Simulation summary

| Compound | Space group | Case | Functional | Remark | Result | lab value |
|---|---|---|---|---|---|---|
| layered perovskite dirubidium manganese tetrafluoride | - | (001)-oriented surface | HSE06, as a correction to r2SCAN+U+rVV10 | - | E_vac − E_VBM (HSE06) 4.67 eV; EA (HSE06, most stable surface) -0.31 eV | - |
| monoclinic NaYI4 | P2/m, monoclinic | - | r2SCAN+U ΔSCF, scaled to measurement | - | predicted lowest Ce³⁺ 4f → 5d excitation energy 2.85 eV | - |
| trigonal Ca24Co5CrO36 | P-3, trigonal | - | r2SCAN+U | the magnetic order is undecided | net magnetic moment μ 0.05 μB/atom | - |
| monoclinic SrB2S4 | P2_1/c, monoclinic | - | r2SCAN+rVV10 | - | average volume per atom 18.7 A^3/atom | volume = 18.67 Å³/atom (diffraction) |
| orthorhombic SrAu2In2 | Pnma, orthorhombic | - | r²SCAN | - | incompressibility 64 GPa | - |
| rhombohedral Cd2FeSbO6 | R3, rhombohedral | - | r2SCAN+U | - | shear modulus μ 51 GPa; Young's modulus 139 GPa | - |
| hexagonal Pt2Si2Sb | P6_3/mmc, hexagonal | - | r²SCAN | - | shear modulus μ 42 GPa; Young's modulus 114 GPa | - |
| Cu2ZnGeTe2Se2 | C2 | - | HSE | - | calculated VBM–CBM gap 0.73 eV | - |
| orthorhombic CdZn2Se3 | Imm2, orthorhombic | (100)-oriented surface | RPBE | relaxed again to a volume 9% larger than its try's | H adsorption energy (RPBE) 1.45 eV | - |
| diamond-cubic Ge | Fd-3m | Zn on Ge's site | the study of a defect (r2SCAN, against HSE06's band edges) | - | ΔH_f of the defect at E_F = E_VBM + E_g/2 in its most favorable growth limit 0.67 eV | - |
| hexagonal Li2CuAs | P6_3/mmc, hexagonal | (0001)-oriented surface | RPBE | on (0001), next to As, Cu and Li | dissociation barrier of adsorbed N2 (RPBE) 4.57 eV; RPBE activation energy for N2 dissociation from the gas phase 4.40 eV; dissociative chemisorption energy of N2 with fragments on neighbouring sites at the RPBE level 3.70 eV; RPBE transition-state energy for N2 dissociation 4.404 eV | - |
| monoclinic Ba8CdSn7O16 | Cm, monoclinic | - | r2SCANh | - | average volume per atom 20.2 A^3/atom | - |
| tetragonal CuHg2BS4 | I-42m, tetragonal | - | r2SCAN+rVV10 | - | net magnetic moment μ 0.00 μB/atom | - |
| natrotantite (Na2Ta4O11) | - | neutral V_O defect, O-rich | r²SCAN | - | defect formation enthalpy ΔH_f 4.85 eV | - |
| orthorhombic Hg2BeTe3 | Cmc2_1, orthorhombic | P_i defect | r2SCAN+rVV10 | - | P–host binding energy for a single guest atom -2.17 eV; V(host + one P atom) − V(host) 21.5 Å³ | - |
| hexagonal WRu3 | P-6m2, hexagonal | - | r2SCAN+rVV10 | - | net magnetic moment μ 0.00 μB/atom | - |
| monoclinic Na3CaMnN3 | C2/m, monoclinic | - | r²SCAN | - | ρ 2.48 g/cc; E_hull (compound itself excluded from the hull) 78 meV/atom; cohesive energy 3.30 eV per atom; total DOS at the Fermi energy 0.31 per eV per atom | - |
| YZrPd6 | P4/mmm | - | r²SCAN | - | E_f -0.88 eV per atom | - |
| L12 Pt3Zn | Pm-3m, cubic | - | r2SCANh | - | E_f -0.40 eV per atom | - |
| LuMoO4 | P2/c | - | r2SCAN+rVV10 | - | average volume per atom 11.6 A^3/atom | - |
| chalcopyrite ZnSnP2 | I-42d | - | G0W0 with spin-orbit coupling | - | calculated VBM–CBM gap 1.69 eV | band gap = 1.6 eV (chalcopyrite, direct, approximate value) |
| TiAs | P63/mmc | interstitial F | r²SCAN | - | F–host binding energy for a single guest atom 1.06 eV; V(host + one F atom) − V(host) 10.8 Å³; net cell magnetic moment change ΔM for one added F atom 0.00 μB | - |
| monoclinic BiAl(BO3)2 | C2, monoclinic | - | HSEsol | - | E_f -2.40 eV per atom | - |
| tetragonal Sr2ZnMoO6 | - | - | an optimally tuned hybrid (PBE-based, with a spin-orbit correction) | - | calculated difference between the minimum direct gap and the fundamental gap with the optimally tuned hybrid functional 0.20 eV | - |